As2Te3 (C2/m, #12), two-dimensional structure, N = 3 layers | r2SCAN+D3(BJ)-ATM | IP: 4.8 eV
LaYTa2O8 (P2, #3), Sn(Ta) (site 2 of 2), 1 in every 4 substituted | LDA | lattice parameter along the a axis: 5.172 Å | unit-cell parameter b: 5.513 Å | c-axis lattice parameter: 5.342 Å | average distance from the dopant site to its 6 nearest neighbors: 2.089 Å | volumetric strain based on volume per atom: 0.563 %
GaTiTaO6 (P42nm, #102), neutral Ga(Ti), 36-atom supercell | GGA-PBE | average outward movement of the atoms coordinating the defect site: 0.034 Å | maximum change in position of a host atom: 0.056 Å
Cd3SSeTe (Cm, #8) | SevenNet-l3i5 (machine-learned potential) (remark: without LO-TO splitting) | highest phonon wavenumber at q = 0 (without LO–TO splitting): 244 cm⁻¹
NbSTe (R3m, #160) | PBE+D3(BJ) (remark: doubtful) | density of states N(E) averaged over approximately EF ± 0.4 eV: 0.758 states/eV per atom
KNi2In9 (P6/mmm, #191) | r2SCAN+rVV10 | V/N: 24 Å³ per atom [observed: volume 23.64 Å³/atom (293 K, diffraction)]
cinnabar CdTe (P3121), Mn substituting for Cd, 16.7% Mn | r2SCAN+rVV10 | net spin magnetic moment per cell: 5 μ_B | largest local spin magnetic moment μ_spin: 4.409 μ_B
GeSb2S4 (R3m, #160), P(S) (site 3 of 4), 1 in every 16 substituted | MACE-MPA-0 (machine-learned potential) (remark: doubtful: it includes the strain energy of another functional's geometry) | substitution energy E_sub: 1.0 eV
TiGeSi (Fdd2), (100) surface, 4.9 Å film | r²SCAN | E_vac − EF: 4.8 eV
ordered TiSi0.875Ge0.125 (C2/m, #12), neutral v(Ti) (site 3 of 3), 32-atom simulation cell, with respect to the elemental phases | GGA-PBEsol | formation energy E_f: 1.7 eV
SnHfO4 (I41md), (110) surface, 9.7 Å film | GGA-PBE | IP: 7.8 eV
CdSnS2 (R3m), sheet, 2 layers | PBE0@PBE | computed smallest direct gap: 2.201 eV
TlGaGe2Te2 (R3m, #160), neutral Ge(Tl), 24-atom simulation cell, with respect to the elemental phases | LDA | formation energy E_f: 0.1 eV
beta-WP2(0 1 0) surface, 16.6 Å thick film | revPBE | E_vac − EF: 4.8 eV
PbSnO2 (P21/m), sheet, 1 layer | GGA-PBE | computed smallest direct gap: 2.748 eV
WC-type CrC(11-20) surface, 4.0 Å thick film | optB88-vdW (remark: doubtful) | computed E_gap: 0.0 eV
ScTaO4(1 0 0) surface (I-4m2, #119), 5.9 Å thick film | HSE06 | IP: 7.2 eV
AlPS4 (I-4, #82), neutral v(S), 30-atom simulation cell, with respect to the elemental phases | GGA-PBEsol | formation energy E_f: 1.6 eV
PbF4 (I4/mmm, #139) | r2SCAN+D3(BJ) (remark: doubtful) | hole eff. mass (directional harmonic avg.): 3.593 mₑ
ordered Ga0.5Al0.5Bi (P3m1, #156), Si(Ga), biaxial ε∥ = +2% on (0001), 25% Si | PBE+D3 | density of states N(E) averaged over approximately EF ± 0.4 eV: 0.202 states/eV per atom
Pb5S4Te (R-3m), (11-20) surface, 4.3 Å film | HSE03 | computed E_gap: 2.1 eV
ordered Zr0.5Ti0.5N (R-3m, #166) | GGA-PBE | lattice parameter along the a axis: 3.138 Å | c-axis lattice parameter: 15.30 Å | density ρ: 6.382 g/cc | mean NN distance: 2.193 Å | shortest interatomic contact: 2.169 Å
Ti3Co3Ge2Si (P3, #143), neutral C(i), 27-atom simulation cell, with respect to the elemental phases | MACE-MPA-0 (machine-learned potential) | formation energy E_f: 0.8 eV
SnO2, In(Sn) in a sheet, 14.3% In-doped | HSE06 | computed largest Eg near the Fermi energy: 3.534 eV | computed highest occupied to lowest unoccupied eigenvalue gap: 0.000 eV | net spin magnetic moment per cell: 1 μ_B | largest local spin magnetic moment μ_spin: 0.146 μ_B
TiSi(0 1 0) surface (Cmmm, #65), 10.2 Å thick film | GGA-PBEsol | density of states N(E) averaged over approximately EF ± 0.2 eV: 0.711 states/eV per atom
ScNbS2Se2 (P3m1, #156), neutral S(Se) (next to 3 Sc), 24-atom simulation cell, with respect to the elemental phases | PET-OMAD-S (machine-learned potential) (remark: doubtful: it includes the strain energy of another functional's geometry) | formation energy E_f: 0.0 eV
NiSi3P4 (I-42m, #121), neutral P(i), 32-atom simulation cell, with respect to the elemental phases | r²SCAN | formation energy E_f: 3.3 eV
AlSb, (110) film, about 8 Å thick, with Bi for the outermost Sb | revPBE | E_vac − EF: 4.4 eV
beta-Y2Si2O7 (C2/m), (110) surface, 10.7 Å film | LDA | IP: 6.5 eV
ordered TiSi0.5Ge0.5 (Pmn21, #31) | LDA (VWN) | density of states N(E) averaged over approximately EF ± 0.2 eV: 0.321 states/eV per atom
CoFe(1 1 0) surface (Pm-3m, #221), 9.9 Å thick film | GGA-PBEsol | E_vac − EF: 5.0 eV
Re3N(11-20) surface (P-6m2, #187), 5.6 Å thick film | LDA (remark: doubtful: it includes the strain energy of another functional's geometry) | specific surface energy: 4.1 J/m2